| Compound | Symmetry | System | expt. | Theory | Remark | Result |
|---|---|---|---|---|---|---|
| NbTa2C3 | I4/mmm | - | - | PET-OMat-S (machine-learned potential) | - | volume 11.3 Å³ per atom |
| Sr4SO3 | Pm-3m | - | - | PET-OMAD-S+D3(BJ) (machine-learned potential) | - | volume 19.1 Å³ per atom |
| Hf2ZrTaN4 | I-4m2 | - | - | SevenNet-l3i5 (machine-learned potential) | - | volume 11.6 Å³ per atom |
| GaAlN2 | P4/mmm | biaxial ε∥ = -2.4%, (001) plane | - | PBEsol | - | volume 8.6 Å³ per atom |
| Lu | P63/mmc | - | - | MACE-MPA-0 (machine-learned potential) | without LO-TO splitting | highest zone-center phonon frequency 71 cm⁻¹ |
| zircon-type lutetium orthophosphate | - | - | bulk modulus = 184 GPa (powder, high-pressure X-ray diffraction) | PBEsol | - | bulk modulus 157 GPa |
| zinc-blende cadmium sulphide | F-43m | - | band gap = 2.42 eV (sphalerite, 298 K) | HSE06 | - | calculated smallest direct gap 1.872 eV |
| hcp ruthenium metal | - | external pressure of 3 GPa | - | GFN1-xTB (tight binding) | - | lowest optical phonon at the zone centre (negative if imaginary) 162.2 cm⁻¹ |
| Ta3TiC2 | P3m1 | - | - | PBEsol | - | volume 13.4 Å³ per atom |
| InCu2Sn | P-6m2 | - | - | PET-OMat-S (machine-learned potential) | - | elastic constant C44 35.03 GPa; Poisson's ratio (Hill average) 0.368; longitudinal speed of sound in a polycrystal 3.583 km/s; transverse speed of sound in a polycrystal 1.638 km/s; elastic Debye temperature 205.2 K |
| hexagonal potassium antimonide | - | - | - | PBE+D3 | doubtful | hole mass (harmonic mean over directions) 1.441 m_e |
| rock-salt BaS | Fm-3m | - | - | PBEsol | - | Poisson's ratio (Hill average) 0.265; longitudinal speed of sound in a polycrystal 4.282 km/s; transverse speed of sound in a polycrystal 2.422 km/s; elastic Debye temperature 253.3 K |
| Ru2PtNi | P-6m2 | - | - | PET-OMAD-S (machine-learned potential) | - | lowest optical phonon at the zone centre (negative if imaginary) 101.5 cm⁻¹ |
| B2NP | I-42d | (110) biaxial strain, ε∥ = +1.5%, ε⊥ = 0 | - | PBEsol | - | hole mass (harmonic mean over directions) 0.599 m_e; energy relative to the unstrained cell 7.318 meV/atom; mean in-plane stress, positive in tension 9.033 GPa |
| zinc-blende ZnS | - | +2% [110] uniaxial strain, lateral dimensions fixed | unstrained ZnS (zincblende, F-43m): electron mass = 0.34 m_e (average mass at zone centre) | PBE+D4+U | - | mean electron effective mass 0.19 electron masses |
| RhNiAl2 | P4/mmm | - | - | PET-OMAD-S (machine-learned potential) | - | bulk modulus 173 GPa |
| AlBAs2 | P-4m2 | - | - | PBEsol on HSE06 bands + SOC | doubtful | hole mobility at 300 K (along c) 759.7 cm²/(V s) |
| VNb2N3 | P-6m2 | on the lattice of TaNb2N3 | - | PBEsol | - | mean distance to the nearest neighbour 2.201 Å; mean distance from the V site to its 6 nearest neighbours 2.153 Å |
| layered LiCoO2 | R-3m | +1.5% biaxial strain in the (0001) plane, other dimensions held | - | PBE | - | calculated smallest direct gap 1.121 eV |
| RuIr3 | Pm-3m | - | - | PBE | - | density of states within about 0.4 eV of the Fermi level 0.979 states/eV per atom; energy of mixing from Ir and Ru in the Fm-3m structure -59.24 meV/atom |
| Rb3W | Fm-3m | - | - | PW91 | - | formation energy 1.89 eV per atom |
| rock-salt ZrN | Fm-3m | +1% uniaxial strain along [110] | unstrained ZrN (Fm-3m): volume = 11.99 Å³/atom (diffraction) | PET-OMAD-S (machine-learned potential) | - | volume 11.8 Å³ per atom |
| AlCu | R-3m | - | - | PBEsol | without LO-TO splitting | highest zone-center phonon frequency 308 cm⁻¹ |
| LiIrIn2 | Fm-3m | - | - | rev-vdW-DF2 | - | bulk modulus 105 GPa |